Calculated properties

Within DFT (LDA), a two-dimensional structure of VZrSb$_2$Cl$_2$ is found to have a density of states within about 0.2 eV of the Fermi energy of 0.600 states/eV per atom. Within PET-OMAD-S (machine-learned potential), MoW$_2$Si$_6$ (space group C222, No. 21) (-3% biaxial strain in the (010) plane) is found to have a lowest optical phonon frequency at Γ (imaginary shown as negative) of 149.1 cm^-1. Within PET-OMat-S (machine-learned potential), TaNbCN (space group R3m) is found to have a cell volume per atom of 11.2 Å3/atom. VSrO$_3$ (space group Pm$\bar{3}$m, No. 221) (on the lattice of SrMoO3) was studied in PW91, where its magnetic moment per atom equals 0.09 μB/atom. Within MACE-MPA-0+D3(BJ) (machine-learned potential), O3-sodium chromite (-3% uniaxial strain along [1-100]) (remark: not the ground state) is found to have a lowest optical phonon frequency at Γ (imaginary shown as negative) of 184.3 cm^-1. CuZnS2 (space group P3m1) was studied in DFT (PBEsol) (remark: without LO-TO splitting), where its highest optical phonon frequency at Γ equals 329 cm^-1. L10 NiPt (space group P4/mmm) (spins ferromagnetic) was studied in DFT (PBE), where its magnetic moment per atom equals 0.46 μB/atom. In the lab, Ni0.5Pt0.5 (alloy, Fm-3m) shows a saturation moment per atom of 0.22 μB (average moment per atom). rhombohedral lanthanum aluminate (space group R$\bar{3}$c, No. 167) (on the lattice of YAlO3) was studied in DFT (PBEsol), where its lowest optical phonon frequency at Γ (imaginary shown as negative) equals 73.70 cm^-1, its mean clamped-ion dielectric constant equals 4.791, its n$_∞$ (orientational average) equals 2.189 and its double refraction (n$_e$ − n$_o$) equals -0.011. Experimentally, unstrained LaAlO3 (R-3c) has a refractive index of 2 (at 1240 nm, spectroscopic ellipsometry). Experimentally, unstrained LaAlO3 (perovskite, R-3c) has an electronic permittivity of 4.51 (single crystal, FTIR reflectivity with factorized TO-LO fit). Within DFT (LDA), copper cobalt tin sulfide (space group I$\bar{4}$2m, No. 121) (remark: doubtful) is found to have a formation energy from the elements of -0.44 eV atom⁻¹. Within DFT (LDA), hexagonal lanthanum oxysulfide (+4.5% shear strain between [11-20] and [1-100]) is found to have a calculated bandgap of 2.75 eV. Within DFT (r2SCAN), Pd$_3$ZrSi$_2$Ge$_2$ (space group Pm, No. 6) is found to have a formation energy from the elements of -0.38 eV atom⁻¹. Within GW (G₀W₀@LDA), ordered Cd$_{0.5}$Hg$_{0.5}$BrI (space group Pmm2, No. 25) is found to have a calculated bandgap of 2.52 eV.